DFT results

Crystal; Space group; Case; Theory; Remark; Computed band-gap energy [eV]; experiment
BiLaO3; No. 161; -; WC; -; 3.1; -
ZrTaC2; P4/mmm; (110) surface, 9.2 Å film; DFT (PBEsol); -; 0.0; -
NbS2; No. 186; 2D slab, 4-layer; LDA (VWN); -; 0.0; bulk NbS2 (P63/mmc): band gap 0 eV (a metal, no gap)
(110)-oriented chalcopyrite CuAlTe2 surface; -; 4.3 Å slab; PBEsol+D3; -; 1.8; bulk CuAlTe2 (chalcopyrite, I-42d): band gap 2.06 eV (300 K)
(111)-oriented L12 HfRh3 surface; -; 4.5 Å slab; r2SCAN meta-GGA; -; 0.0; bulk HfRh3 (Cu3Au type, Pm-3m): band gap 0 eV (a metal, no gap)
(110)-oriented rock-salt SnTe surface; -; 11.3 Å slab; HSE06 hybrid DFT; doubtful: the step to a band edge, which was taken from another method's bands, may not hold here; 0.0; bulk SnTe (NaCl type, Fm-3m): band gap 0.18 eV (at L)
r-BN; No. 160; 2D slab, 4-layer; rev-vdW-DF2; -; 4.0; BN (R3m): optical gap 6.15 eV (film, 1 layer, 4 K, deep-UV reflectance contrast)
MoSeTe; No. 186; -; HSE06@PBE; -; 1.0; -
Ru3Ga; P63/mmc; (0001) surface, 10.8 Å film; optB88-vdW; -; 0.0; -
(11-20)-oriented ordered ZnSe0.5Te0.5 surface; No. 160; 6.3 Å slab; HSE06@PBE; -; 2.5; bulk ZnSe0.5Te0.5 (alloy, F-43m): band gap 2.3 eV
(010)-oriented Cu2SnS3 surface; No. 9; 5.7 Å slab; PBE+D3; -; 0.0; -
GaAl2As3; No. 156; -; HSE06@PBE; -; 1.9; -